First-principles data

TmFeO3 (Pnma) | PBE+D3 | volume: 11 Å³/atom; vs measured: volume = 11.10 Å³/atom (diffraction)
CsB3O5 (P212121) | optB88-vdW | volume: 13 Å³/atom; vs measured: volume = 13.35 Å³/atom (diffraction)
HfAu (P4/nmm, tetragonal) | r2SCAN-L | volume: 20 Å³/atom
skutterudite LaOs₄Sb₁₂ | rVV10 | volume: 26 Å³/atom
ZrIrSn (P-62c) | HSE | volume: 19 Å³/atom; vs measured: ZrIrSn (P-62m): volume = 18.88 Å³/atom (diffraction)
LaPt (Cmcm) | r²SCAN | volume: 25 Å³/atom
Pd₂Ga (Pnma, orthorhombic) | r2SCAN+D4 | volume: 14 Å³/atom; vs measured: volume = 14.54 Å³/atom (diffraction)
MoOCl2 (C2/m) | DFT-LDA | volume: 18 Å³/atom
disodium octaborate (P2₁/c, monoclinic) | r2SCANh | volume: 10 Å³/atom; vs measured: volume = 10.47 Å³/atom (diffraction)
BiSeI (Pnma) | MS2 | volume: 34 Å³/atom; vs measured: volume = 32.34 Å³/atom (293 K, diffraction)
almandine (Fe₃Al₂Si₃O₁₂) | optB88-vdW | volume: 10 Å³/atom; vs measured: volume = 9.54 Å³/atom (100 K, diffraction)
NiAs-type manganese arsenide | optB86b-vdW | volume: 15 Å³/atom; vs measured: MnAs (Pnma): volume = 16.73 Å³/atom (diffraction)
Rh₂Si (Pnma, orthorhombic) | DFT-LDA | volume: 13 Å³/atom
ZrGeO4 (I41/a) | PBE0 | volume: 10 Å³/atom; vs measured: volume = 10.41 Å³/atom (diffraction)
LuNi (Pnma) | revPBE | volume: 19 Å³/atom
Ba2YCu4O8 (Cmmm) | DFT-LDA | volume: 13 Å³/atom; vs measured: volume = 13.49 Å³/atom (295 K, diffraction)